Calculated properties

Calculations on MoCTe (space group Cmc21) with PBE yield an average DOS within approximately ±0.2 eV of the Fermi level of 0.526 states/eV per atom. Calculations on ordered Mg$_{0.5}$Zn$_{0.5}$O (space group P3m1) (+3% (11$\bar{2}$0) biaxial strain) with MACE-MPA-0 (machine-learned potential) yield a frequency of the lowest Γ-point optical mode (negative values denote imaginary frequencies) of 122.6 cm^-1. Calculations on a sheet of VReSe2S2 (-1% uniaxial strain in its plane, at right angles to a shortest lattice vector) with PET-OMAD-S+D3(BJ) (machine-learned potential) yield a strain energy of 0.778 meV/atom and a 2D uniaxial stress σ (positive in tension) of -0.953 N/m. With PBEsol, we obtain for LiHgPO4 (space group Pnma) (on the lattice of LiCdPO4) an average distance from each atom to its closest neighbor of 1.717 Å and an avg. NN distance at the Hg site (6 neighbors) of 2.341 Å. With revPBE, we obtain for rhombohedral LiMnO2 (space group R-3m) (remark: not the ground state) a net magnetization of 1.00 μB/atom. With LDA, we obtain for Ag$_4$Zr$_3$Ge$_2$ (space group P$\bar{6}$2m) (-1% (0001) biaxial strain) a volume per atom of 17.5 Å³ per atom. With PBE, we obtain for AlBNP (space group P3m1) (remark: without LO-TO splitting) a highest optical phonon frequency at Γ of 827 cm^-1. Measurements on ScAs (Fm-3m) find a volume of 20.39 Å³/atom (diffraction). Calculations on rock-salt ScAs (space group Fm-3m) with PBE yield a volume per atom of 20.7 Å³ per atom. When AlAs (F-43m) is measured, the band gap is 2.17 eV (300 K). With HSE06, we obtain for zinc-blende AlAs (space group F-43m) a calculated VBM–CBM gap of 2.25 eV. With PW91, we obtain for TaMoAs$_3$ (space group C2/m) (-1% [100] uniaxial strain) a calculated VBM–CBM gap of 0.00 eV. Calculations on CuNiCo$_2$ (space group Imm2) with PBEsol yield a largest Co–ligand distance in the first coordination shell of 2.509 Å. Calculations on AlMg (space group Fd$\bar{3}$m) with PBE yield an average DOS within approximately ±0.2 eV of the Fermi level of 0.416 states/eV per atom and an average band velocity magnitude at E$_F$ of 10.08 10⁵ m/s. Calculations on AlTi$_4$GeC$_2$ (space group P$\bar{6}$m2) with PBE yield an E$_{form}$ of -0.81 eV atom⁻¹. With optB88-vdW, we obtain for ordered Hf$_{0.5}$Ti$_{0.5}$GeO$_4$ (space group Pmm2) (+3% [010] uniaxial strain) (remark: doubtful) a harmonic mean of the directional hole effective masses of 3.168 m_0. With r²SCAN+rVV10, we obtain for ordered Ge$_{2.5}$Si$_{0.5}$N$_4$ (space group R$\bar{3}$m) (+1% (0001) biaxial strain) (remark: doubtful: it includes the strain energy of another functional's geometry) a strain energy of 2.664 meV/atom. Calculations on HfZrTi3N5 (space group Imm2) with PBE yield a calculated VBM–CBM gap of 0.00 eV.